DFT results

PtGa (space group P-62m) / r2SCAN / magnetic moment 0.0 μB/atom
Mg2NbO2F3 (space group Pm) / r2SCAN / magnetic moment 0.0 μB/atom
Hf4NH5 (space group R3m) / r2SCAN, intrinsic part, bands filled at 300 K / spin Hall conductivity in r2SCAN -861 ħ/e S/cm / spin Hall conductivity in r2SCAN with the spin along its own flow 289 ħ/e S/cm
LaVO4 (space group P21/c) / r2SCAN / density 5.04 g/cm³ / energy above competing phases 10 meV/atom / cohesive energy 6.60 eV/atom
La₂O₂(O₂) (space group Immm) / r2SCAN / formation energy -3.1 eV/atom
Sr₂HgSbO₆ (space group Fm3̄m) / r2SCAN / formation energy -1.8 eV/atom
Cs₃Na₃Be₃(BO₃)₄ (space group R3m) / PBEsol / formation energy -2.3 eV/atom
Sr₃SnS₄ (space group I4̄3m) / r2SCAN / magnetic moment 0.0 μB/atom
NaGa₄SiP₃ (space group Cm) / r2SCAN / volume 20 Å³/atom
VO (space group C2/m) / r2SCAN+U / density 5.55 g/cm³ / energy above competing phases 25 meV/atom [measured: VO (Fm-3m): density = 5.758 g/cm³]
Cu₂MgZrO₄ (space group C2/m) / r2SCAN / magnetic moment 0.0 μB/atom
Si(SeO₃)₂ (space group P3̄) / r2SCAN / formation energy -1.4 eV/atom
In₃BrCl₃ (space group Pm3̄m), (111)-oriented surface / r2SCAN+rVV10 (remark: perhaps lowered by a distortion) / surface energy 0.1 J/m2
Fe₃Pt (space group P4/mmm) / r2SCAN / volume 13 Å³/atom [measured: Fe3Pt (Pm-3m): volume = 14.49 Å³/atom (diffraction)]
Ca₃Ag₄I₁₀ (space group P1̄) / r2SCAN / bulk modulus 12 GPa
Mn₅Fe₃Si₁₆ (space group P4/mmm) / r2SCAN / shear modulus 127 GPa / Young's modulus 312 GPa
BiSbAsTe₃SI (space group Pm) / rev-vdW-DF2 / volume 32 Å³/atom
Ca₂Mg₂Cu₃Zn₁₂ (space group R3̄m) / r2SCAN / magnetic moment 0.0 μB/atom
Au₂SbAsTe₂ (space group P2₁/c), temperature: 300 / Boltzmann equation in r2SCAN+rVV10 / mean lattice thermal conductivity at 300 K by the Boltzmann equation in r2SCAN 2.42 W/(m K) / lattice thermal conductivity in its worst direction at 300 K by the Boltzmann equation in r2SCAN 1.42 W/(m K) / ratio of the best direction's lattice thermal conductivity to the worst's at 300 K by the Boltzmann equation in r2SCAN 2.35 / mean width of the phonons, as a share of their frequency, at 300 K by the Boltzmann equation in r2SCAN 1.10 % / share of the lattice thermal conductivity that is tunnelling between modes at 300 K by the Boltzmann equation in r2SCAN 3.64 %
chalcopyrite TlAgS₂ / r2SCAN+rVV10 / formation energy -0.2 eV/atom
K₄Ag₂InAlAs₄ (space group I222) / DD-r2SCANH with spin-orbit coupling / excess of the least direct gap over the band gap by DD-r2SCANH 0.00 eV
Ba2HfZrO6 (space group Fm-3m) / r2SCAN, Reuss's bound at 300 K / Reuss bulk modulus at 300 K by r2SCAN 162.3 GPa
AgHg2PO4 (space group Pbam) / r2SCAN / formation energy -1.3 eV/atom
Cs₂SnTe₄ (space group C2) / r2SCAN+rVV10 / magnetic moment 0.0 μB/atom